{"compound": "ordered Ga0.2Al0.8N", "space_group": "I4/m", "system": "at 8 GPa", "method": "HSE06 hybrid DFT", "computed minimum direct band gap [eV]": 5.529}
{"compound": "BiNbO4", "space_group": "C2/c", "system": "-2% biaxial strain in the (001) plane", "method": "SCAN", "computed minimum direct band gap [eV]": 2.998, "measured": "BiNbO4 (P-1): optical gap = 3.36 eV (at an unstated temperature, by diffuse reflectance, on a polycrystal)"}
{"compound": "CsScCdBr6", "space_group": "P312", "method": "DD-r²SCANH", "computed minimum direct band gap [eV]": 6.003}
{"compound": "LiTaN2", "space_group": "I-42d", "system": "on the lattice of LiVN2", "method": "DFT (PBEsol)", "computed minimum direct band gap [eV]": 2.400}
{"compound": "YCd2SbO6", "space_group": "R3", "method": "DFT (PBEsol)", "computed minimum direct band gap [eV]": 1.860}
{"compound": "Bi2WO6", "space_group": "Aea2", "system": "-2.25% uniaxial strain along [010], other dimensions held", "method": "DFT (PBEsol)", "remark": "doubtful: two programs disagree under PBEsol", "computed minimum direct band gap [eV]": 1.864}
{"compound": "CsMgZn3As3", "space_group": "Pmm2", "method": "r²SCANh", "computed minimum direct band gap [eV]": 1.127}
{"compound": "ordered Ga0.5Al0.5BN2", "space_group": "R3m", "system": "+1% biaxial strain in the (0001) plane", "method": "r²SCAN50", "computed minimum direct band gap [eV]": 8.170}
{"compound": "Cs2AuAs", "space_group": "Cmcm", "system": "-0.75% biaxial strain in the (001) plane", "method": "DFT-LDA", "remark": "doubtful: it relaxed to a cell whose proportions differ from the given one's by over 8%", "computed minimum direct band gap [eV]": 0.749}
{"compound": "Cs3Rb2AuSb2", "space_group": "R-3m", "method": "GW (G₀W₀@PBEsol)", "computed minimum direct band gap [eV]": 1.977}
{"compound": "InTaO4", "space_group": "Cmmm", "method": "HSE06 hybrid DFT", "computed minimum direct band gap [eV]": 4.144}
{"compound": "GeC", "space_group": "P42/mnm", "system": "on the lattice of SiC", "method": "HSE06 hybrid DFT", "computed minimum direct band gap [eV]": 3.525}
{"compound": "NaYAs2O7", "space_group": "C2", "system": "+1% uniaxial strain along [100]", "method": "r²SCAN+D3(BJ)-ATM", "computed minimum direct band gap [eV]": 4.652}
{"compound": "Cd2Hg2ZnS5", "space_group": "R3m", "method": "rev-vdW-DF2+U", "computed minimum direct band gap [eV]": 0.151}
{"compound": "Pb3ZnSe2Te2", "space_group": "R3m", "method": "RS-DDH", "computed minimum direct band gap [eV]": 1.357}
{"compound": "Sc2SiGeO7", "space_group": "Cm", "system": "-2.25% biaxial strain in the (001) plane, other dimensions held", "method": "r²SCAN+D3(BJ)-ATM", "computed minimum direct band gap [eV]": 5.488}
{"compound": "SrPdF6", "space_group": "Fm-3m", "system": "on the lattice of CaPdF6", "method": "HLE17", "computed minimum direct band gap [eV]": 2.700}
{"compound": "BaPbF6", "space_group": "R-3", "system": "+4.5% shear strain between [1-100] and [0001]", "method": "HSE12s", "computed minimum direct band gap [eV]": 5.986}
{"compound": "MoSnS4", "space_group": "I-4", "method": "evGW0@PBEsol", "remark": "doubtful", "computed minimum direct band gap [eV]": 0.761}
{"compound": "BaGa2Te4", "space_group": "P4/nbm", "method": "DFT (PBEsol)", "computed minimum direct band gap [eV]": 0.283}
{"compound": "CsRbNaAlH6", "space_group": "F-43m", "method": "HISS", "computed minimum direct band gap [eV]": 4.184}
{"compound": "NaBaTeF", "space_group": "P4/nmm", "method": "N12", "computed minimum direct band gap [eV]": 2.461}
{"compound": "α-cristobalite GeO2", "system": "+1% biaxial strain in the (110) plane", "method": "PBE0", "computed minimum direct band gap [eV]": 6.204, "measured": "unstrained GeO2 (rutile, P42/mnm): band gap = 4.68 eV (10 K, optical absorption)"}
{"compound": "FrKAg2Te2", "space_group": "P-3m1", "method": "HSE06 hybrid DFT", "computed minimum direct band gap [eV]": 1.207, "hole effective mass (harmonic mean over directions) [mₑ]": 0.213}
{"compound": "C5P4", "space_group": "R3c", "system": "at 0.5 GPa", "method": "B3LYP", "computed minimum direct band gap [eV]": 3.841}
{"compound": "Li2CaI4", "space_group": "Cmmm", "method": "HISS+SOC", "computed minimum direct band gap [eV]": 4.954}
{"compound": "CaTl2I4", "space_group": "C2/m", "system": "-3.6% uniaxial strain along [010], other dimensions held", "method": "HISS", "computed minimum direct band gap [eV]": 3.651}
{"compound": "Mg2HgZn3Se6", "space_group": "P3m1", "method": "GW (G₀W₀@r²SCAN)", "computed minimum direct band gap [eV]": 1.493}
{"compound": "NaNCO", "space_group": "R-3", "system": "at 4 GPa", "method": "r2SCAN meta-GGA", "computed minimum direct band gap [eV]": 5.340}
{"compound": "Ag2Cu2TiTe4", "space_group": "I-42m", "system": "+1.5% biaxial strain in the (001) plane", "method": "HSE06 hybrid DFT", "computed minimum direct band gap [eV]": 1.794, "total energy per atom referenced to zero strain [meV per atom]": 2.063, "mean biaxial stress (tension positive) [GPa]": 0.796}
{"compound": "ordered Sc0.5In0.25Al0.25N", "space_group": "Cmmm", "system": "-1% biaxial strain in the (100) plane", "method": "r²SCAN0", "computed minimum direct band gap [eV]": 3.019}
{"compound": "Hf3PtSe8", "space_group": "P-3m1", "method": "HSE06+D3(BJ)", "computed minimum direct band gap [eV]": 1.508}